DFT results

[HSE06 fit to orders] NiO [Fm-3m], transition: Néel: mean-field Néel temperature by the fit to orders in HSE06 = 439 K, Curie-Weiss temperature by the fit to orders in HSE06 = -401 K, magnon bandwidth by the fit to orders in HSE06 = 119 meV, magnon speed by the fit to orders in HSE06 = 40.5 km/s; vs expt.: Curie-Weiss temperature -1310 K, highest magnon energy 117 meV (roughly, at 78 K, by inelastic neutron scattering, on a crystal with four domains)